We ran an optimally tuned hybrid (PBE-based, with a spin-orbit correction) on GaZn2LiO4 (Pmn2_1, #31) and found that its calculated excess of the least direct gap over the band gap, by the optimally tuned hybrid is 0.00 eV.

As measured, TaN (P6/mmm) has a volume of 11.28 Å³/atom (diffraction). When tantalum nitride (Amm2, #38) is calculated with DFT (r2SCAN), the volume is 11.2 Å³/atom.